Q: What does r2SCAN+D3(BJ)-ATM give for AlO (Imm2)?
A: The volume is 14.5 Å³/atom.

Task: estimate the DFT-HSE06 result for B11 TiAg (under uniaxial strain of +1.6% in the [110] direction).
Answer: volume 17.3 Å³/atom
In experiments on unstrained TiAg (P4/mmm), the volume is 17.17 Å³/atom (diffraction).

Task: estimate the BEEF-vdW result for α-AuO$_2$F$_6$ (under 1 GPa pressure).
Answer: volume 14.1 Å³/atom
In the lab, AuO2F6 (P-1) at ambient pressure shows a volume of 13.06 Å³/atom (diffraction).

Task: estimate the TPSS result for Z-phase TaCrN (No. 129).
Answer: volume 11.1 Å³/atom

Q: What does DFT-PBEsol give for Ni$_2$PdS$_4$ (No. 65)?
A: The volume is 15.0 Å³/atom.

Task: estimate the r2SCAN+D3(BJ)-ATM result for Bi1 La1 O6 Sc2 (R3).
Answer: volume 13.4 Å³/atom

Q: What does PET-OMAD-S (machine-learned potential) give for InAl$_2$BN$_4$ (No. 111) (under uniaxial strain of +1.2% in the [001] direction)?
A: The volume is 10.3 Å³/atom.

Q: What does DFT-PBEsol give for ZrAl$_2$Mn$_3$ (No. 123) (remark: doubtful: it relaxed to a cell whose proportions differ from the given one's by over 8%)?
A: The volume is 13.7 Å³/atom.